DFT results

| compound | space group | case | method | remark | result | experiment |
|---|---|---|---|---|---|---|
| Pd5CoGeSi2 | #38 | - | MACE-MPA-0 (machine-learned potential) | - | bulk modulus 168 GPa | - |
| Ge3S2SeTe3 | #146 | - | r2SCAN+rVV10 | without LO-TO splitting | highest optical phonon frequency at Γ 328 cm-1 | - |
| intermetallic CoPt8 | #139 | at 10 GPa | hybrid DFT (HSE06) | - | atomic volume 14.4 Å³/atom | - |
| BN | #187 | under uniaxial strain of +0.5% in the [0001] direction | DFT (LDA) | without LO-TO splitting | highest optical phonon frequency at Γ 1382 cm-1 | unstrained BN (hexagonal, P63/mmc): highest zone-centre phonon = 1370 cm⁻¹ (Lorentz oscillator parameters from literature infrared data) |
| intermetallic TaMoPt2 | #47 | - | hybrid DFT (HSE06) | doubtful: it includes the strain energy of another functional's geometry | formation energy per atom -0.57 eV atom⁻¹ | - |
| intermetallic LaAgMgGa4 | #123 | - | HSE12s | - | bulk modulus 61 GPa | - |
| HfZr5C | Cm | - | AM05 | doubtful: it includes the strain energy of another functional's geometry | formation energy per atom -0.21 eV atom⁻¹ | - |
| TlGaSSe | P63mc | +2.4% biaxial strain in the (0001) plane | SCAN+rVV10 | - | atomic volume 26.4 Å³/atom | - |
| Sn3OsFe2Nb3Li3 | #44 | - | mBEEF | doubtful | electron band mass 0.40 m₀ | - |
| TiMo2AlN4 (titanium molybdenum aluminum nitride) | #156 | - | DFT (PBEsol) | - | formation energy per atom -0.86 eV atom⁻¹ | - |
| Sn3PbSi2 (tin lead silicide) | #44 | - | DFT (r2SCAN) | - | atomic volume 30.7 Å³/atom | - |
| CrWF6 | R-3 | - | DFT (PBEsol) | - | lattice parameter along the a axis 5.160 angstrom; c-axis lattice parameter 13.79 angstrom; crystallographic density Dx 5.481 g/cm3; mean nearest-neighbour distance 1.930 angstrom; mean separation ⟨d⟩ between fluorine and its 2 closest neighbors 1.970 angstrom | - |
| Ca6S5 (calcium sulfide) | #12 | - | hybrid DFT (HSE06) | - | calculated bandgap energy 0.93 eV | - |
| intermetallic RhPdZnAl | #99 | under uniaxial strain of +3% in the [110] direction | DFT (r2SCAN) | without LO-TO splitting | highest optical phonon frequency at Γ 326 cm-1 | - |
| intermetallic Zr3AgZn2 | #99 | - | DFT (r2SCAN) | - | DOS near EF (about ±0.2 eV) 0.561 states/eV per atom; unscreened plasma energy averaged over polarisation directions 3.244 eV; ab-plane unscreened plasma frequency 3.421 eV; c-axis Drude plasma frequency 2.858 eV; direction-averaged ρλ 21.59 10⁻¹⁶ Ω m²; in-plane ρ0 × λ (⊥ c) 18.71 10⁻¹⁶ Ω m² | - |
| NaPbIrH6 (sodium lead iridium hydride) | #216 | - | DFT (r2SCAN) | without LO-TO splitting | highest optical phonon frequency at Γ 2035 cm-1 | - |